First-principles data

CdGa<sub>3</sub> in #65 / PBEsol+D3 / D(E) averaged from about 0.2 eV below to about 0.2 eV above E<sub>F</sub> 0.364 states/eV per atom
TaPt<sub>3</sub>Se<sub>8</sub> in #12, [001] axis strained by +1.6%, remaining dimensions unchanged / r2SCAN+D3(BJ) / D(E) averaged from about 0.4 eV below to about 0.4 eV above E<sub>F</sub> 0.266 states/eV per atom / elastic strain energy 2.437 meV/atom / σ (uniaxial, tension positive) 2.102 GPa
NbCo4Mo5 in P4/mmm / PET-OMat-S (machine-learned potential) (remark: doubtful: it relaxed to a cell whose proportions differ from the given one's by over 8%) / formation energy per atom 0.19 eV atom⁻¹
ErAuAg<sub>4</sub> in #216 / PET-OMat-S (machine-learned potential) (remark: not the ground state) / Voigt–Reuss–Hill shear modulus 19.19 GPa / Young's modulus E in the Hill approximation 53.48 GPa / single-crystal elastic constant C11 112.4 GPa / single-crystal elastic constant C12 68.81 GPa / single-crystal elastic constant C44 17.64 GPa / ν<sub>VRH</sub> 0.393
CrAsSe<sub>4</sub> in #12, ↑↑↓ / r2SCAN+rVV10 / highest spin magnetic moment among all atomic sites 2.844 μ_B / energy relative to the ferromagnetically initialized state 70.06 meV per Cr atom
ordered Cd<sub>0.5</sub>Hg<sub>0.5</sub>S in #160, (10-10) plane strained biaxially by -0.75% / mBEEF / atomic volume 25.8 Å^3/atom
SrCaSnPbTe4 in P2/m, +1% uniaxial strain along [010] / DFT (PBEsol) / electron effective mass m* 0.18 mₑ
calcium tungsten oxide (CaWO<sub>4</sub>) in #13 / hybrid DFT (HSE06) / theoretical minimum vertical band gap 5.238 eV
Sc<sub>3</sub>TaCo<sub>4</sub> in #123, (001) plane strained biaxially by +1% / DFT (r2SCAN) / a 3.104 Å / lattice parameter c 12.45 Å / theoretical density 7.638 g cm⁻³ / mean nearest-neighbour distance 2.643 Å / minimum distance from Ta to its nearest neighbors 2.583 Å / longest Ta bond length in the first coordination shell 2.583 Å
Sn<sub>5</sub>Si<sub>10</sub>C in #156 / DFT (PBEsol) / atomic volume 22.5 Å^3/atom
Ni<sub>5</sub>Al in #59 / HISS (remark: doubtful: it relaxed to a cell whose proportions differ from the given one's by over 8%) / atomic volume 12.0 Å^3/atom
ordered GeS<sub>1.5</sub>Se<sub>0.5</sub> in #8 / MACE-MPA-0+D3(BJ) (machine-learned potential) / lowest zone-center optical phonon frequency (negative if imaginary) 63.08 1/cm
Mg<sub>6</sub>ZnGa<sub>2</sub> in #189 / DFT (LDA) (remark: doubtful: it includes the strain energy of another functional's geometry) / formation energy per atom -0.11 eV atom⁻¹
Hf<sub>3</sub>Zr<sub>3</sub>PtLi in #146 / PET-OMat-S (machine-learned potential) / lowest zone-center optical phonon frequency (negative if imaginary) 48.01 1/cm
Ni<sub>3</sub>Au<sub>2</sub>AgPb<sub>2</sub> in #38 / BLYP / theoretical E<sub>g</sub> 0.00 eV
SnW<sub>2</sub>O<sub>8</sub> in #164 / LDA+U / harmonic mean of the directional hole effective masses 2.843 mₑ
SrCu<sub>2</sub>SiS<sub>4</sub> in #112, under an applied pressure of 3 GPa / PET-OMat-S (machine-learned potential) / atomic volume 20.6 Å^3/atom
Zr6SiAs2 in P-62m, on the lattice of Zr6SiSb2 / hybrid DFT (HSE06) / D(E) averaged from about 0.2 eV below to about 0.2 eV above E<sub>F</sub> 0.273 states/eV per atom
Zr<sub>6</sub>CrAs<sub>2</sub> in #189, under an applied pressure of 20 GPa / hybrid DFT (HSE06) / theoretical E<sub>g</sub> 0.00 eV
CClN in #59, fixed CBrN cell / evGW@r2SCAN / theoretical E<sub>g</sub> 10.98 eV
zinc metagermanate (ZnGeO<sub>3</sub>) in #155, fixed NiGeO<sub>3</sub> cell / SevenNet-l3i5 (machine-learned potential) / Voigt–Reuss–Hill shear modulus 69.04 GPa / Young's modulus E in the Hill approximation 187.0 GPa / single-crystal elastic constant C11 324.3 GPa / single-crystal elastic constant C12 202.4 GPa / single-crystal elastic constant C13 134.3 GPa / single-crystal elastic constant C33 339.1 GPa
hexagonal diamond silicon in #194, (11-20) plane strained biaxially by -2.4% / DFT (LDA) / atomic volume 18.9 Å^3/atom [expt.: unstrained Si (Fd-3m): volume = 20.02 Å³/atom (298 K, diffraction)]
BaCoS<sub>2</sub>O<sub>8</sub> in #148 / DFT (r2SCAN) / magnetic moment 0.25 μ_B/atom
Rh<sub>7</sub>Tl in #225 / DFT (PBEsol) / atomic volume 14.3 Å^3/atom